DFT results

Task: estimate the a learned potential, on a structure that the potential relaxed and DFT didn't result for antimony tetroxide in No. 5.
Answer: volume by a learned potential, on a structure that it relaxed and DFT didn't 14.99 Å³ per atom, formation energy by a learned potential, on a structure that it relaxed and DFT didn't -1.404 eV per atom and energy above rivals by a learned potential, on a structure that it relaxed and DFT didn't 196 meV per atom
Experimentally, Sb2O4 (phase not stated) has a formation enthalpy of -213 kcal/mol (298 K). Experimentally, SbO2 (Pna21) has a volume of 12.90 Å³/atom (diffraction).

Q: What does r²SCAN give for ScHgIn in No. 194?
A: The calculated band gap is 0.00 eV.

Q: What does r²SCAN give for Rh(NO2)3 in R-3?
A: The volume is 13.9 Å³/atom.

Task: estimate the a study of an altermagnet's splitting in HSE06 (with r2SCAN+rVV10's k-mesh correction) result for Ag2SbXeF11 in C2/c (remark: from a coarse k-mesh).
Answer: mean altermagnetic splitting in HSE06 0.181 eV